Calculated properties

| compound | symmetry | functional | volume [Å³/atom] | lab value |
|---|---|---|---|---|
| MgSbO2Cl | P21/m, #11 | r2SCAN+rVV10 | 16.0 | - |
| C4H7N3O | P21/c, #14 | r2SCAN+rVV10 | 8.4 | volume = 8.95 Å³/atom (150 K, diffraction) |